Simulation summary

- SnGe5Te6 (space group Pm): PET-MAD-S 1.6 (machine-learned potential) bulk modulus 28 GPa
- cubic CuRh2O4: DFT (PBEsol) volume 10.9 Å³ per atom; vs experimental value: CuRh2O4 (I41/amd): volume = 10.76 Å³/atom (295 K, diffraction)
- ZrPtS4 (space group P2/m): PBE+D3(BJ) computed band gap 0.59 eV
- matlockite-type BaFI (space group P4/nmm), [110] axis strained uniaxially by -0.75%: DFT (PBE) volume 30.5 Å³ per atom; vs experimental value: unstrained BaFI (P4/nmm): volume = 28.74 Å³/atom (diffraction)